- B₆Ni₂₀Sn₃ in Fm-3m, neutral vacant nickel site (Va_{Ni}) (3-fold site), relative to the pure elements, supercell of 29 atoms: PBEsol formation energy 1.59 eV
- TiSiC2 in P63mc, Nb substituting for Ti, 1 in 8: PBEsol lattice constant a 3.217 Å, lattice constant c 10.39 Å, mean distance from the doped site to its 4 nearest neighbours 2.029 Å, change in volume per atom 0.778 %
- ordered Ge₀.₁₂₅Si₀.₈₇₅ in P3m1, neutral xenon in an interstitial position (Xeᵢ), supercell size: 32 atoms: PBEsol theoretical gap between filled and empty levels 0.000 eV
- ordered Sc₀.₅In₀.₅N in R-3m, neutral vacant nitrogen site (Va_{N}) (next to 3 In and 3 Sc), relative to the pure elements, supercell of 32 atoms: r2SCAN formation energy 2.98 eV
- CuPt-ordered GaP₀.₅As₀.₅ in R3m, neutral native gallium interstitial (Gaᵢ), supercell size: 28 atoms: rSCAN theoretical widest gap near the Fermi level 0.748 eV, theoretical gap between filled and empty levels 0.000 eV [expt.: undoped GaP0.5As0.5 (alloy, F-43m): band gap = 2.0 eV (300 K)]
- wurtzite magnesium telluride, substitutional antimony impurity at the tellurium site (Sb_{Te}), 1 in every 18 substituted: PBEsol net spin moment of the cell 1 μB, largest spin moment on one atom 0.219 μB
- 3R-CNb₂S₂: PBEsol theoretical band gap 0.00 eV [expt.: CNb2S2 (MXene): band gap = 0 eV (a metal, no gap)]
- MoP2 in C2/m, (100) surface, 11.1 Å film: PET-OMAD-S (machine-learned potential) surface energy 1.70 J/m²
- MgZn2O3 in P2/m: r2SCAN theoretical widest gap near the Fermi level 1.922 eV, theoretical gap between filled and empty levels 1.922 eV [expt.: MgZn2O3 (alloy, P63mc): band gap = 3.99 eV (film, optical transmission)]
- RbFeCl3 in P63/mmc: PBEsol+U largest spin moment on one atom 3.752 μB [expt.: ordered moment = 2 μB (for Fe, 1.6 K, neutron powder diffraction)]
- niobium disulfide, neutral vacant sulfur site (Va_{S}) in a sheet, supercell size: 36 atoms: r²SCAN+SOC density of states within about 0.4 eV of the Fermi level 0.505 states/eV per atom
- hcp scandium, (0001)-oriented surface, thickness t = 5.2 Å: PBE theoretical band gap 0.00 eV [expt.: bulk Sc (P63/mmc): band gap = 0 eV (a metal, no gap)]
- LiMoC2 in R-3m, Bi substituting for Mo, 1 in 7: r2SCAN (remark: doubtful: the cells may differ in a second way, such as a distortion that only some of them made, so their differences needn't come from the stated change) lattice constant a 3.189 Å, lattice constant c 15.53 Å, change in volume per atom 7.899 %
- SSb₂SeTe in R3m, 2D form, 1 layer thick: r²SCAN+D3(BJ) mean distance to the nearest neighbour 2.820 Å, height between the outermost atoms 7.034 Å, lattice constant a 4.049 Å
- lithium osmate in R-3c, substitutional rhenium impurity at the osmium site (Re_{Os}), 1 in every 8 substituted: r2SCAN density of states within about 0.4 eV of the Fermi level 0.530 states/eV per atom
- pyrite-type CdS₂, substitutional antimony impurity at the sulfur site (Sb_{S}), 1 in every 16 substituted: r2SCAN (remark: doubtful) net spin moment of the cell 0.406 μB, largest spin moment on one atom 0.081 μB
- 2H-tungsten diselenide, substitutional sulfur impurity at the selenium site (S_{Se}), 1 in every 16 substituted: LDA theoretical widest gap near the Fermi level 0.848 eV, theoretical gap between filled and empty levels 0.848 eV [expt.: undoped WSe2 (P63/mmc): band gap = 1.16 eV (single crystal, indirect, photocurrent spectroscopy)]
- germanium in P-3m1, substitutional indium (In_{Ge}), 1 in every 36 substituted: PBEsol theoretical gap between filled and empty levels 0.000 eV
- ordered Hf₀.₅Ti₀.₅Ge in Amm2, (010)-oriented surface, thickness t = 7.6 Å: PBEsol surface energy 1.80 J/m²
- B2 AuLu in Pm-3m, (110)-oriented surface, thickness t = 5.0 Å: r2SCAN density of states within about 0.2 eV of the Fermi level 0.645 states/eV per atom
- FeCoPtNi in Pmmm, Zn substituting for Co, 25% Zn: PBEsol lattice constant a 3.611 Å, lattice constant b 3.642 Å, lattice constant c 3.671 Å, mean distance from the doped site to its 12 nearest neighbours 2.608 Å, change in volume per atom 1.361 %
- GaAlP2 in Pm, neutral Ga vacancy (site 3 of 3), 24-atom cell: RPBE (remark: doubtful) net spin moment of the cell 0.026 μB, largest spin moment on one atom 0.006 μB
- chalcopyrite As₂BeSi in I-42d, neutral silicon-on-beryllium antisite (Si_{Be}), relative to the pure elements, supercell of 32 atoms: PBEsol formation energy 2.21 eV
- NbRuCuAl intermetallic in Pmmm: PBEsol density of states within about 0.4 eV of the Fermi level 0.544 states/eV per atom
- S₂Se₃TeZn₆ in P2, substitutional phosphorus impurity at the selenium site (P_{Se}) (site 1 of 2), 1 in every 6 substituted: r2SCAN lattice constant a 6.904 Å, lattice constant b 3.841 Å, lattice constant c 9.136 Å, mean distance from the doped site to its 4 nearest neighbours 2.348 Å, change in volume per atom -1.411 %
- Cu₂InAlO₄ (copper indium aluminum oxide) in P-3m1, (10-10)-oriented surface, thickness t = 10.6 Å: r²SCAN+D3(BJ)-ATM ionization potential 4.86 eV
- AuZnGa intermetallic in P-62m, (10-10)-oriented surface, thickness t = 6.3 Å: SevenNet-0 (machine-learned potential) surface energy 0.61 J/m²
- β-zirconium nitride chloride: r²SCAN+rVV10 volume 17.3 Å³ per atom [expt.: volume = 17.29 Å³/atom (diffraction)]
- LiMgPtSn in F-43m, (110) surface, 4.5 Å film: PBEsol mean distance to the nearest neighbour 2.679 Å, distance between the film's outermost nuclei 2.652 Å, shortest distance between two atoms 2.634 Å
- AgPt₃Au₂ intermetallic in C2, substitutional lithium impurity at the platinum site (Li_{Pt}) (site 2 of 3), doped with 5.56% lithium: r2SCAN lattice constant a 4.922 Å, lattice constant b 8.560 Å, lattice constant c 4.872 Å, mean distance from the doped site to its 12 nearest neighbours 2.816 Å, change in volume per atom -0.436 %
- indium monosulfide in R3m, 2D form, 4 layers thick: LDA cleavage energy 0.26 J/m²
- Cd₂Se₃TeZn₂ in Cm, (010)-oriented surface, thickness t = 4.2 Å: PBE0@PBE theoretical smallest direct gap 3.967 eV